Q: What does r2SCAN+D3 give for calcium titanium silicate (CaTiSiO$_5$) [C2/c, no. 15]?
A: The cell volume per atom is 11.4 A^3/atom.
Experiment gives CaTiSiO5 (C2/c) a volume of 11.43 Å³/atom (diffraction).